Fe2NiB in I-4, no. 82
functional: DFT (r2SCAN)
a: 8.541 angstrom
lattice constant c: 4.234 angstrom
calculated density: 7.793 g/cc
⟨d_NN⟩: 2.129 angstrom
min. B–1NN distance: 2.112 angstrom
longest center-to-vertex distance in the B coordination polyhedron: 2.233 angstrom

NiFeCo6 in Cmmm, no. 65
functional: DFT (r2SCAN)
ΔH_f: -0.02 eV atom⁻¹

TiWRu3Co2Ni in I212121, no. 24, at 4 GPa
functional: DFT (r2SCAN)
calculated bandgap: 0.00 eV

VSnS3Se in Ima2, no. 46, +2% biaxial strain in the (001) plane, other dimensions held
functional: DFT (r2SCAN)
magnetization M: 0.19 μB per atom

Cs2Ca2PAs in P4mm, no. 99
functional: MACE-MPA-0 (machine-learned potential)
G_H: 11.44 GPa
Young's modulus (Voigt–Reuss–Hill average): 29.59 GPa
stiffness matrix element C11: 49.43 GPa
stiffness matrix element C12: 11.23 GPa
stiffness matrix element C13: 17.82 GPa
stiffness matrix element C33: 27.30 GPa

Ba2OsP2 in I4/mmm, no. 139
functional: MACE-MPA-0 (machine-learned potential)
stiffness matrix element C44: 2.35 GPa
ν_VRH: 0.379

CoCu2Al4 in C2/m, no. 12, +3% biaxial strain in the (001) plane
functional: DFT (r2SCAN)
density of electronic states g(E) within roughly 0.2 eV on either side of the Fermi level: 0.475 states/eV per atom
energy difference ΔE with respect to the unstrained lattice: 9.789 meV per atom
half-trace of the in-plane stress tensor (compression negative): 2.250 GPa

Mg2AgGaSeO3 in Cm, no. 8
functional: DFT (PBEsol)
B_0: 87 GPa

La8Pt2Se2TeS3 in C2/m, -0.75% biaxial strain in the (100) plane
functional: DFT (r2SCAN)
longest center-to-vertex distance in the Se coordination polyhedron: 3.102 angstrom
out-of-plane strain normal to (100): 0.407 %

Al3B4N6As in R3m, no. 160, +1.6% biaxial strain in the (0001) plane, other dimensions held
functional: DFT (r2SCAN)
⟨d_NN⟩: 1.668 angstrom
min. As–1NN distance: 1.954 angstrom

Cs2MnF5 in P4/mmm, no. 123, +1.5% biaxial strain in the (001) plane
functional: BEEF-vdW
remark: not the ground state
max. atomic spin moment m_s: 3.673 Bohr magnetons
magnetocrystalline anisotropy energy E_MCA (positive favors an easy axis): 0.123 meV per atom
uniaxial magnetocrystalline anisotropy constant K_u (positive for easy axis): 0.913 MJ/m³
element-resolved orbital moment for the most magnetic element: -0.031 Bohr magnetons

Zr3W3C5 in Cm, -1% biaxial strain in the (001) plane
functional: LAK
calculated bandgap: 0.00 eV

ZnInAsSe in R3m
functional: hybrid DFT (HSE06)
threshold energy for strong absorption (10 per micrometer): 2.723 eV
reflectance at 589 nm: 25.08 %
refractive index at 589 nm: 2.990
k (589 nm): 0.207
refractive index at 193 nm: 1.894
k (193 nm): 2.280

AtIBr2 in Cmc21, no. 36
functional: r2SCAN+D3(BJ)
hole conductivity effective mass (directional harmonic mean): 1.629 m₀

MgRh6Pt in C2/m, no. 12
functional: PET-OMat-S (machine-learned potential)
cell volume per atom: 14.5 A^3/atom

SrMg2O3 in Immm, no. 71
functional: mBJ
calculated lowest direct bandgap: 5.378 eV

scheelite LuVO4
functional: MACE-MPA-0 (machine-learned potential)
cell volume per atom: 11.7 A^3/atom
measured: LuVO4 (I41/amd): volume 12.80 Å³/atom (298 K, diffraction)

Hf2WAl2Ga in C2/m, no. 12, +6.75% shear strain between [001] and [010]
functional: PET-MAD-S 1.6 (machine-learned potential)
energy difference ΔE with respect to the unstrained lattice: 19.17 meV per atom
tangential stress: 5.278 GPa

Ta7Mo in I4/mmm, no. 139, +1.5% biaxial strain in the (001) plane, other dimensions held
functional: DFT (LDA)
density of electronic states g(E) within roughly 0.2 eV on either side of the Fermi level: 1.258 states/eV per atom

CoPt2Al2 in Imm2, no. 44, on the lattice of CoAg2Al2
functional: DFT (PBEsol)
magnetization M: 0.16 μB per atom

Cs3RbNa2BiAs in P3m1, no. 156
functional: vdW-DF2
ΔH_f: -0.44 eV atom⁻¹

CuGe2As3 in Cc, no. 9
functional: SOGGA
ΔH_f: 0.01 eV atom⁻¹

BaTiAs2O8 in P-3, no. 147, +1.5% biaxial strain in the (0001) plane
functional: MACE-MPA-0 (machine-learned potential)
energy difference ΔE with respect to the unstrained lattice: 1.210 meV per atom
half-trace of the in-plane stress tensor (compression negative): 0.835 GPa

2H-AgAlO2, +3.6% shear strain between [11-20] and [1-100]
functional: DFT (r2SCAN)
energy difference ΔE with respect to the unstrained lattice: 5.121 meV per atom
tangential stress: 4.134 GPa